Computed values

Task: estimate the DFT (r2SCAN) result for trigonal ordered Mg0.5Hg0.5Se0.5S0.5 [P3m1, No. 156].
Answer: bulk modulus 53 GPa

Task: estimate the DFT (r2SCAN) result for tetragonal Rh2RbAs2 [I4/mmm, No. 139].
Answer: bulk modulus 52 GPa

Task: estimate the DFT (r2SCAN) result for orthorhombic dimolybdenum carbide.
Answer: bulk modulus 308 GPa
In experiments on it, the bulk modulus is 307 GPa (by high-pressure x-ray diffraction).

Q: What does r2SCAN+rVV10 give for orthorhombic Zn2CdTe3 [Imm2, No. 44]?
A: The bulk modulus is 49 GPa.

Task: estimate the DFT (r2SCAN) result for cubic neptunium sesquicarbide [I-43d, No. 220].
Answer: bulk modulus 115 GPa

Q: What does r2SCAN+rVV10 give for CuMg2AlSe4 [Pmn21]?
A: The bulk modulus is 60 GPa.

Q: What does DFT (r2SCAN) give for hexagonal Bi2MnSc6 [P-62m, No. 189]?
A: The bulk modulus is 62 GPa.

Q: What does DFT (r2SCAN) give for gamma-lead tetragermanate?
A: The bulk modulus is 119 GPa.

Q: What does r2SCAN+rVV10 give for Li2BaSnTe4 [I-42m]?
A: The bulk modulus is 28 GPa.

Q: What does r2SCAN+rVV10 give for triclinic ZrSr4N4 [P-1, No. 2]?
A: The bulk modulus is 76 GPa.

Q: What does DFT (r2SCAN) give for rhombohedral NbCe6O12 [R-3, No. 148]?
A: The bulk modulus is 146 GPa.

Task: estimate the r2SCAN+rVV10 result for hexagonal BiSc2Se [P-6m2, No. 187].
Answer: bulk modulus 73 GPa

Task: estimate the DFT (r2SCAN) result for monoclinic arsenic pentasulfide [P21/c, No. 14].
Answer: bulk modulus 6 GPa

Task: estimate the DFT (r2SCAN) result for cubic InNbHf2 [Fm-3m, No. 225].
Answer: bulk modulus 129 GPa

Task: estimate the DFT (r2SCAN) result for orthorhombic GaZnCuMn [Pmmm, No. 47].
Answer: bulk modulus 110 GPa

Task: estimate the DFT (r2SCAN) result for cubic Au3Mg [Pm-3m, No. 221].
Answer: bulk modulus 127 GPa

Q: What does DFT (r2SCAN) give for monoclinic Hf4CaO9 [C2/m, No. 12]?
A: The bulk modulus is 165 GPa.

Q: What does r2SCAN+U give for MgNiSiO4 [Pnma]?
A: The bulk modulus is 149 GPa.

Task: estimate the DFT (r2SCAN) result for orthorhombic NbZr2C3 [Pnma, No. 62].
Answer: bulk modulus 257 GPa

Task: estimate the r2SCAN+rVV10 result for Mo9NiSi6 [Cm].
Answer: bulk modulus 250 GPa

Q: What does r2SCAN+rVV10 give for orthorhombic GaHo3Te2 [Immm, No. 71]?
A: The bulk modulus is 66 GPa.

Task: estimate the DFT (r2SCAN) result for La2Hf2O5S2 [I4/mmm].
Answer: bulk modulus 131 GPa

Q: What does DFT (r2SCAN) give for monoclinic RuNi2Ca4C5 [C2/m, No. 12]?
A: The bulk modulus is 88 GPa.

Task: estimate the DFT (r2SCAN) result for monoclinic RuBa3O6 [P21/c, No. 14].
Answer: bulk modulus 96 GPa